DFT results

Crystal, Symmetry, Case, Theory, Remark, Calculated energy band gap [eV], lab value
CsCl-type TlBr, -, -, B3LYP, -, 3.34, "band gap 2.7 eV (CsCl type, approximate)"
tetragonal InTlSe2, I4/mcm, geometry from r2SCAN plus rVV10 nonlocal correlation, HSE06 with spin-orbit coupling, -, 0.89, "band gap 1.22 eV (single crystal, 300 K, indirect)"
hexagonal ZnCaOS, P63mc, using the r²SCAN-relaxed structure, DD-r2SCANH with spin-orbit coupling, -, 4.90, band gap 3.7 eV (experimental value quoted from Sambrook et al. 2007)
orthorhombic VCu2RbS4, Ama2, using the r²SCAN-relaxed structure, DFT-HSE06, -, 2.15, band gap 1.45 eV (optical measurement)
BaY2ZnO5, Pnma, -, r2SCAN+D3, -, 3.67, -
cubic UO2, -, using the r2SCAN+U-optimized structure, LC-ωPBE, -, 8.58, band gap 2.3 eV
spinel Cr2MgO4, -, -, r2SCANh, -, 4.20, Cr2MgO4 (Fd-3m): band gap 3.1 eV (nanostructure)
orthorhombic CrCl2, Pnnm, -, r2SCANh, -, 2.86, -
monoclinic ZrS3, P21/m, -, vdW-DF-cx, -, 0.99, "optical gap 2.2 eV (ZrSe3 type, optical absorption)"
tetragonal MgCa2Si2O7, P-421m, -, r2SCAN0, -, 7.46, "optical gap 7.0 eV (roughly, between 10 K and room temperature, from the excitation spectra of Eu²⁺)"
delta-Er2S3, P21/m, using the r²SCAN-relaxed structure, B3LYP, 4f levels left out, 2.77, "band gap 2.58 eV (monoclinic, single crystal)"
monoclinic MoAg2I4O14, C2/c, using the r²SCAN-relaxed structure, CAM-B3LYP, -, 6.21, -
marcasite-type OsAs2, -, -, B3LYP, -, 1.63, "band gap 0.9 eV (powder, 300 K, optical reflectance)"
NbF5, C2/m, -, vdW-DF2, -, 4.67, -
α-GeSe, -, geometry from r2SCAN plus rVV10 nonlocal correlation, r2SCANh, -, 1.48, band gap 1.2 eV (optical)
KSbSe2, P-1, on the r2SCAN+rVV10 structure, LAK, -, 1.80, -
orthorhombic ZnSb, Pbca, on the r2SCAN structure, QSGW with the vertex, -, 0.61, band gap 0.5 eV (298 K)
KH, Fm-3m, -, RPBE, -, 3.65, -
M'-TaYO4, -, -, DFT-r2SCAN, -, 4.56, "optical gap 5.1 eV (at an unstated temperature, from absorption and luminescence, on a powder)"
CsVO3, Pbcm, -, revPBE, it relaxed far from the starting structure, 3.09, "optical gap 3.4 eV (absorption edge, approximate)"
orthorhombic TlTiO5P, Pna21, -, PBE0, -, 4.84, -
α-Sb2O3, -, -, HSE06+D3, -, 4.06, band gap 4.2 eV (senarmontite)
beta-SrCN2, R-3m, -, B3LYP, -, 4.62, -
elpasolite BiNaCs2Cl6, -, -, BEEF-vdW, -, 3.82, "optical gap 3.1 eV (powder, diffuse reflectance)"